Simulation summary

orthorhombic CdHg<sub>3</sub>ZnSe<sub>5</sub> [Imm2]
functional: r2SCAN
volume: 28.0 A^3/atom

cubic Se [Pm-3m]
functional: PBEsol
volume: 21.6 A^3/atom
experimental value: Se (P21/c): volume = 29.81 Å³/atom (299 K, diffraction)

orthorhombic Zr<sub>2</sub>TiPd<sub>2</sub>Si<sub>3</sub> [Cmc2<sub>1</sub>]
functional: MACE-MPA-0 (machine-learned potential)
volume: 16.3 A^3/atom

tetragonal BaMgCu [P4/nmm]
functional: r2SCAN
volume: 30.3 A^3/atom

orthorhombic LiAgIn<sub>2</sub>Se<sub>4</sub> [Fmm2]
functional: PBEsol
volume: 26.4 A^3/atom

trigonal Ir<sub>2</sub>NiSi<sub>2</sub> [P3m1]
functional: PET-OMat-S (machine-learned potential)
volume: 15.2 A^3/atom

cubic Cr<sub>6</sub>InP [Pm-3]
functional: SevenNet-l3i5 (machine-learned potential)
volume: 12.4 A^3/atom

MgGaSiN3 [Cc]
functional: r2SCAN
volume: 10.9 A^3/atom